First-principles data

Measurements on MnF3 (C2/c) find a volume of 12.55 Å³/atom (diffraction). Within GGA-PBEsol, manganese(III) fluoride (MnF3) [Pm-3m] is found to have an atomic volume of 14 Å³ per atom.
fluorosulfuryl azide (N3SO2F) [Cc] (external pressure of 1.5 GPa) was studied in MGGAC, where its calculated direct band gap equals 5.302 eV.